First-principles data

Q: What does r2SCAN+D4 give for yttrium boride (YB) (space group R3̄m)?
A: The density is 4.85 g/cm3, the decomposition energy ΔEd (compound minus competing phases) is 67 meV atom⁻¹ and the total DOS at the Fermi energy is 0.83 per eV per atom.

Task: estimate the r2SCAN+rVV10 result for titanium tin oxide (Ti₂Sn₃O₁₀) (space group Cmm2).
Answer: cell volume per atom 11.3 Å3/atom

Q: What does r²SCAN give for the (001) surface of yttrium hafnium nitride (Y₂Hf₂N₃) (space group C2/m)?
A: The vacuum work function is 3.75 eV.

Task: estimate the r2SCAN+rVV10 result for intermetallic Y₂RhGa₃ (space group Cm).
Answer: G-modulus 45 GPa and E 117 GPa

Task: estimate the r2SCANh result for barium bismuth iron sulfide (Ba₂BiFeS₅) (space group Pnma).
Answer: net magnetic moment μ 0.00 μB/atom

Task: estimate the r²SCAN result for the (130) surface of hafnium tantalum nitride (HfTa₂N₄) (space group Cmcm).
Answer: γ_surf 1.65 J/m2

Q: What does r²SCAN give for Co₂₄OS₃₂ (space group R3̄m) (spin-restricted)?
A: The E_f is -0.46 eV per atom.

Task: estimate the r²SCAN result for AgPd5S8 (space group F-43m).
Answer: density 5.70 g/cm3, decomposition energy ΔEd (compound minus competing phases) 81 meV atom⁻¹, cohesive energy (E_coh) 3.64 eV per atom and total DOS at the Fermi energy 0.47 per eV per atom

Q: What does r2SCAN+rVV10 give for RaAg2GeS4 (space group I-42m)?
A: The net magnetic moment μ is 0.00 μB/atom.

Q: What does r²SCAN give for La3Co2Ga3 (space group C2/m)?
A: The elongation of the Wulff polyhedron is 1.31, the Wulff shape flatness is 1.175, the area fraction of the dominant facet family in the Wulff shape is 27 %, the area-averaged γ of the equilibrium crystal shape (ECS) is 0.96 J/m2, the formation energy at a particle size of 5 nm is -0.286 eV per atom and the Wulff shape sphericity Ψ is 0.92.

Q: What does r2SCAN+rVV10 give for the (001) surface of Li₂CdSiTe₄ (space group I4̄2m) (remark: about 1.0 eV more on a face of like energy)?
A: The electron affinity (semilocal DFT) is 2.90 eV and the ionisation potential from a semi-local functional is 4.57 eV.

Q: What does r²SCAN give for silver manganese fluoride (AgMnF₄) (space group P2₁/c) (remark: the magnetic order is undecided)?
A: The largest atomic magnetic moment is 3.26 Bohr magnetons, the saturation magnetisation μ_0M_s is 0.60 T and the energetic preference for ferromagnetism over the lowest-lying alternative ordering is 0.0 meV per magnetic atom.

Q: What does r2SCAN+U give for rock-salt MnO (space group Fm-3m)?
A: The calculated VBM–CBM gap is 2.09 eV.
In the lab, it shows a band gap of 3.6 eV.

Q: What does HSE06 with spin-orbit coupling give for beryllium cadmium tin arsenide (BeCdSn₂As₄) (space group I4̄2m)?
A: The difference between the direct and fundamental band gaps (HSE06+SOC) is 0.00 eV and the HSE06 energy gap without minus with spin-orbit interaction is 0.12 eV.

Task: estimate the RPBE result for intermetallic Ag₆HgIn (space group Amm2) (remark: on (011)).
Answer: E_pzc from RPBE -0.55 V and areal double-layer capacitance Cdl from DFT-RPBE 16.1 μF/cm²

Q: What does r²SCAN give for sodium zirconium oxide (Na₈ZrO₆) (space group R3̄)?
A: The cell volume per atom is 12.8 Å3/atom.